C6H8Li2O4 (P-1): theory against experiment

Volume
- calculated, r²SCAN+rVV10: 8.67 Å³/atom
- experiment: 9.01 Å³/atom (120 K, diffraction)